Simulation summary

At the TASK level, SiIBr2 (C2/m) (on the lattice of GeIBr2) (remark: doubtful) shows an average electron effective mass of 4.90 mₑ.

At the r2SCAN meta-GGA level, intermetallic V6Cr5Zn (Immm) shows a mass density of 7.065 g/cm³, an average distance from each atom to its closest neighbor of 2.497 Å, a unit cell dimension a of 4.085 Å, a unit-cell parameter b of 5.845 Å, a c lattice constant of 12.42 Å and a mean Zn-site bond distance (CN = 14) of 2.708 Å.

According to PBEsol+U, La5P4S (Immm) has a near-Fermi-level density of states (DOS, window half-width ≈ 0.2 eV) of 0.231 states/eV per atom.

At the HSE06+D3(BJ) level, C2F6Hg2O6S2 (P-1) (at p = 6 GPa) (remark: doubtful) shows an average electron effective mass of 4.35 mₑ.

According to MS0, the scandium bismuth sulfide Sc4BiS3 (I4/mmm) ([110] axis strained uniaxially by -2%) has a near-Fermi-level density of states (DOS, window half-width ≈ 0.2 eV) of 0.466 states/eV per atom.

At the r2SCAN meta-GGA level, the magnesium vanadium oxide MgV2O5 (Cmcm) ([001] axis strained uniaxially by -2.4%) shows an average electron effective mass of 2.89 mₑ.

According to DFT (PBEsol), intermetallic Ru2Co3PtAl6 (P4/mmm) has a formation energy per atom of -0.67 eV per atom.

At the SevenNet-0 (machine-learned potential) level, intermetallic CoAgRu5 (R3m) shows a volume of 14.1 Å^3/atom.

According to DFT-LDA, the platinum ruthenium nickel silicide Pt2RuNiSi4 (Pm) has a near-Fermi-level density of states (DOS, window half-width ≈ 0.2 eV) of 0.357 states/eV per atom.

According to SCAN+rVV10, tetragonal perovskite SrHfO3 (+1.5% [110] uniaxial strain, lateral dimensions fixed) (remark: doubtful) has a harmonic average of the effective mass of holes over crystal directions of 2.164 mₑ.

At the DFT (PBEsol) level, the tungsten molybdenum vanadium carbide WMo3VC5 (Amm2) ([001] axis strained uniaxially by -2%) shows a volume of 9.9 Å^3/atom.

According to SCAN, InAl4P2As3 (Imm2) has a calculated direct gap E_g,dir of 1.277 eV.

At the r²SCAN+D3(BJ) level, C14H12O8S4 (P-1) (+1% (001) biaxial strain) shows a harmonic average of the effective mass of holes over crystal directions of 2.285 mₑ.

At the GFN1-xTB (tight binding) level, ordered Sn0.2Si0.8 (Imm2) shows a volume of 23.6 Å^3/atom.

According to PET-OMat-S (machine-learned potential), intermetallic Mn3Sn (Pm-3m) (remark: not the ground state) has a longitudinal sound speed in the polycrystalline material of 6.205 km/s, a S-wave velocity of the polycrystalline material of 3.493 km/s and a Debye temperature from elastic constants of 497.3 K.

At the PBEsol+DMFT level, intermetallic Mn2NiAl3 (P4/mmm) shows a calculated bandgap of 0.00 eV.

According to HSE06 hybrid DFT, the beryllium thallium lead telluride BeTl2PbTe4 (Fmm2) has a calculated bandgap of 0.00 eV.

According to EAM (force field), intermetallic Co4PdNi (Amm2) has a volume of 11.8 Å^3/atom.

When U3O8 (C222) is measured, the volume is 15.08 Å³/atom (diffraction). At the r2SCAN meta-GGA level, the uranium oxide U3O8 (Cmmm) (Cmmm starting structure) shows a volume of 15.3 Å^3/atom.

At the HSE06+D3 level, beta-acetonitrile (C2H3N) (Cmc21) (at 6 GPa) shows a calculated direct gap E_g,dir of 7.618 eV and a harmonic average of the effective mass of holes over crystal directions of 1.199 mₑ.

At the OFR2 level, the vanadium lead carbide V3PbC (Cmcm) (at p = 8 GPa) shows a volume of 13.4 Å^3/atom.

According to HSE06 hybrid DFT, RhTeBr (P3m1) has a calculated bandgap of 1.37 eV.

At the SevenNet-0 (machine-learned potential) level, Pb2BeSTe2 (I4/mmm) shows a min. optical phonon freq. at Γ (imag. as negative) of -336.5 cm^-1.

At the SevenNet-0 (machine-learned potential) level, the calcium tin selenide CaSn2Se3 (P-3m1) shows a shear modulus (VRH average) of 21.89 GPa, an isotropic Young's modulus in the Voigt–Reuss–Hill (VRH) scheme of 57.30 GPa, an elastic stiffness c11 of 77.73 GPa, an elastic stiffness c12 of 30.60 GPa, an elastic stiffness c13 of 41.10 GPa and an elastic stiffness c33 of 68.39 GPa.